How well do first-principles methods describe Cs2CuF6 (Fm-3m)?

Lattice constant a: calculated: DFT (PBE) 9.12 Å; DFT (PBEsol) 8.85 Å | experiment: 8.873 Å (diffraction)
Volume: calculated: PET-OMat-S (machine-learned potential) 20.88 Å³/atom; DFT (PBEsol) 19.26 Å³/atom; DFT (PBE) 21.07 Å³/atom; MACE-MPA-0 (machine-learned potential) 23.1 Å³/atom; PW91 20.13 Å³/atom; vdW-DF-cx 18.22 Å³/atom | experiment: 19.41 Å³/atom (diffraction)